First-principles data

MACE-MPA-0 (machine-learned potential) run on rhombohedral Hf2Nb2Ge3 [R-3m, rhombohedral] finished: Voigt–Reuss–Hill shear modulus = 35.19 GPa, Hill-averaged Young's modulus = 95.81 GPa, single-crystal elastic constant C11 = 143.7 GPa, single-crystal elastic constant C12 = 89.91 GPa, single-crystal elastic constant C13 = 105.7 GPa, single-crystal elastic constant C33 = 153.8 GPa
r²SCAN run on RuPt6Ag3 [P3m1] finished: volumetric mass density = 16.98 g/cm^3, mean nearest-neighbour distance = 2.742 Å, lattice constant a = 2.761 Å, c-axis length = 23.63 Å, ⟨d⟩ from the Pt site to its 12 NNs = 2.806 Å
HSE run on tetragonal Sn2SiPTe2 [P-4m2, tetragonal] (remark: doubtful: it includes the strain energy of another functional's geometry) finished: enthalpy of formation = 0.21 eV per atom
r²SCAN run on tetragonal Y2Hg2In [P4/mbm, tetragonal], -1.5% biaxial strain in the (100) plane finished: c-axis length = 3.997 Å, volumetric mass density = 9.171 g/cm^3, mean nearest-neighbour distance = 2.973 Å, d_min(In–first shell) = 3.060 Å, longest In bond length in the first coordination shell = 3.165 Å, out-of-plane strain ε_⊥ for the (100) orientation = 1.815 %
r²SCAN run on rock-salt cadmium(II) selenide, +1.5% uniaxial strain along [001] finished: DOS near E_F (about ±0.2 eV) = 0.164 states/eV per atom, mean Fermi speed = 3.107 10⁵ m/s, E_strain = 1.282 meV/atom, tension-positive uniaxial stress = 1.307 GPa
GGA-PBEsol run on Np [P4/nmm], +2.4% biaxial strain in the (001) plane finished: atomic volume = 18.0 Å³/atom; vs measured: unstrained Np (Pnma): volume 19.22 Å³/atom (diffraction)
r²SCAN run on tetragonal W2Fe6SiGe3 [I4mm, tetragonal], +1.2% biaxial strain in the (001) plane finished: DOS near E_F (about ±0.4 eV) = 0.530 states/eV per atom, E_strain = 4.342 meV/atom, average in-plane stress (tensile positive) = 4.975 GPa
LAK run on SnPb2Se3 [P-3m1] finished: calculated smallest valence-to-conduction band gap at the same k-point = 0.783 eV; vs measured: SnPb2Se3 (alloy, Fm-3m): band gap 0.1 eV (film, doped, 2 K, infrared Landau-level magneto-spectroscopy)